BeAs2 in P21/c
functional: r2SCAN
remark: without LO-TO splitting
top zone-centre optical mode: 592 cm-1

InSiTe in R-3m
functional: r²SCAN+rVV10
remark: without LO-TO splitting
top zone-centre optical mode: 420 cm-1

MgIn2SnO6 in R3
functional: r2SCAN
remark: without LO-TO splitting
top zone-centre optical mode: 636 cm-1

rhombohedral AuInO2 in #166
functional: r2SCAN
remark: without LO-TO splitting
top zone-centre optical mode: 641 cm-1

ZnRh2O4 in Fd-3m
functional: r2SCAN
remark: without LO-TO splitting
top zone-centre optical mode: 619 cm-1

orthorhombic OPb in #39
functional: r²SCAN+rVV10
remark: without LO-TO splitting
top zone-centre optical mode: 438 cm-1

monoclinic Bi3InMo2O12 in #15
functional: r2SCAN
remark: without LO-TO splitting
top zone-centre optical mode: 907 cm-1

monoclinic Ni5O6 in #12
functional: r²SCAN+U
remark: without LO-TO splitting
top zone-centre optical mode: 567 cm-1

trigonal ErH3 in #165
functional: r2SCAN
remark: has imaginary modes; without LO-TO splitting
top zone-centre optical mode: 1430 cm-1

tetragonal Co4GaMn3 in #139
functional: r2SCAN
remark: without LO-TO splitting
top zone-centre optical mode: 311 cm-1

tetragonal Ba2Cu2NbNdO8 in #123
functional: r2SCAN
remark: has imaginary modes; without LO-TO splitting
top zone-centre optical mode: 665 cm-1

triclinic CuO16S2Sb6 in #2
functional: r²SCAN+rVV10
remark: without LO-TO splitting
top zone-centre optical mode: 1176 cm-1

monoclinic CaF8Sb2 in #12
functional: r²SCAN+rVV10
remark: without LO-TO splitting
top zone-centre optical mode: 546 cm-1

monoclinic BaCa2SrTe4 in #10
functional: r²SCAN+rVV10
remark: without LO-TO splitting
top zone-centre optical mode: 194 cm-1

In8Te12S3 in C2/c
functional: r²SCAN+rVV10
remark: has imaginary modes; without LO-TO splitting
top zone-centre optical mode: 305 cm-1

orthorhombic InNbO4 in #65
functional: r2SCAN
remark: has imaginary modes; without LO-TO splitting
top zone-centre optical mode: 792 cm-1
experimental value: InNbO4 (P2/c): highest zone-centre phonon = 817 cm⁻¹ (powder, Raman spectroscopy)